Formula; Symmetry; Functional; Remark; Result; measured
lead(II) iodide; I4₁/amd, no. 141; r2SCAN+rVV10; -; volume 43.4 Å3/atom; PbI2 (R-3m): volume = 41.84 Å³/atom (diffraction)
LiMgSn₂Ta₃WO₁₆; P4̄2₁m, no. 113; r2SCAN; -; "modulus of rigidity (G) 86 GPa; Young's modulus (Y) 219 GPa"; -
monoclinic copper germanium sulfide; Cc, no. 9; an optimally tuned hybrid (PBE-based, with a spin-orbit correction); -; calculated energy difference ΔEg between the smallest direct and fundamental band gaps using the optimally tuned (OT) hybrid 0.00 eV; -
MgZr₇Al₆; P6̄m2, no. 187; r2SCAN; -; volume 19.6 Å3/atom; -
Li2TiCl6; R-3; G₀W₀@r2SCAN; -; bandgap calculated with G0W0 4.42 eV; -
Zn₂InGaO₅; R3m, no. 160; r2SCANh; -; volume 11.6 Å3/atom; -
LaV₂CP₂; P4/mmm, no. 123; r2SCAN; -; "modulus of rigidity (G) 114 GPa; Young's modulus (Y) 273 GPa"; -
ZnCN2; I-42d; r2SCAN+rVV10; -; "density ρ 3.42 g/cm^3; energy above the convex hull of competing phases -121 meV/atom; cohesive energy per atom 4.91 eV per atom"; -
Lu₁₄ZrTe₁₈; P1̄, no. 2; r2SCAN+rVV10; -; "modulus of rigidity (G) 35 GPa; Young's modulus (Y) 86 GPa"; -
Y₆ScMg₂₂; R3m, no. 160; r2SCAN; -; incompressibility 43 GPa; -
K₂Nd₁₈Te₂₁; P6̄2m, no. 189; r2SCAN+rVV10; -; "modulus of rigidity (G) 18 GPa; Young's modulus (Y) 46 GPa"; -
NiGaSn; F4̄3m, no. 216; r2SCAN; -; heat of formation -0.24 eV per atom; -
CsGa(SeO4)2; R-3; r2SCAN+rVV10; -; total magnetic moment per atom 0.00 μ_B/atom; -
Ag20Bi2RhThF32; I-42m; r2SCAN; the magnetic order is undecided; total magnetic moment per atom 0.05 μ_B/atom; -
Zn3Re4Si5O6N10; Pm; PBEsol; -; "modulus of rigidity (G) 147 GPa; Young's modulus (Y) 373 GPa"; -
RbHgI₃; P2₁/c, no. 14; r2SCAN+rVV10; -; "modulus of rigidity (G) 5 GPa; Young's modulus (Y) 12 GPa"; -
Fe4N3; I4/mmm; r2SCAN; -; incompressibility 215 GPa; -
In₄B₉N₁₃; P6̄m2, no. 187; r2SCAN; -; volume 11.7 Å3/atom; -
CoNiPt; P2/m; r2SCAN; -; "maximum on-site magnetic moment 2.12 Bohr magnetons; Js 0.99 T; magnitude of the spin polarisation P at the Fermi energy 64 %; E(lowest non-FM order) − E(FM) 58 meV per magnetic atom"; -
α-tantalum oxyphosphate; -; evGW0; -; calculated band gap 6.73 eV; -
Co₂ScO₂(BO₃); Pbam, no. 55; r2SCAN; -; "density ρ 4.65 g/cm^3; energy above the convex hull of competing phases 53 meV/atom; cohesive energy per atom 6.06 eV per atom"; -
BaIr₄Al₅; P4/nmm, no. 129; r2SCAN+rVV10; -; volume 18.8 Å3/atom; -
Sr₂MgO₂Cl₂; I4/mmm, no. 139; r2SCAN+rVV10; -; total magnetic moment per atom 0.00 μ_B/atom; -
Ba₂Ta₇O₉S; P4mm, no. 99; r2SCAN; -; "density ρ 10.29 g/cm^3; energy above the convex hull of competing phases 59 meV/atom; cohesive energy per atom 7.11 eV per atom; total density of states (TDOS) at EF 0.14 per eV per atom"; -